Simulation summary

formula, symmetry, system, method, remark, result, measured
ordered GaTe₀.₅Se₀.₅, -, "sheet, +0.5% biaxial strain in its plane", DFT (PBE), doubtful, electron affinity 4.42 eV, -
Mg₂ZrTiO₆, I4mm, -, LAK, -, calculated band gap 3.49 eV, -
CsPd₂F₅, Imma, +0.75% biaxial strain in the (001) plane, DFT (PBE), -, volume 18.5 Å³ per atom, unstrained CsPd2F5 (Imma): volume = 17.03 Å³/atom (diffraction)
MgZnW2O8, P2, +2% biaxial strain in the (001) plane, PBE0@PBE, -, calculated smallest direct gap 5.574 eV, -
InGa2AlP4, Amm2, -3% biaxial strain in the (100) plane, DFT (PBEsol), doubtful, mean electronic relative permittivity 10.15; long-wavelength refractive index (mean over directions) 3.186, -
wurtzite CdTe, -, started as Cmc21, r2SCAN+D3(BJ), -, volume 34.4 Å³ per atom, CdTe (F-43m): volume = 34.01 Å³/atom (diffraction)
LiInPI, R3m, at 1 GPa, GLLB-SC, doubtful, hole mass (harmonic mean over directions) 0.422 m_e, -
ordered Cd₀.₅Zn₀.₅Se, P3m1, -, GLLB-SC, -, calculated smallest direct gap 1.427 eV, "Cd0.5Zn0.5Se (alloy, F-43m): band gap = 2.1 eV (experimental value quoted from Adachi's 2009 compilation)"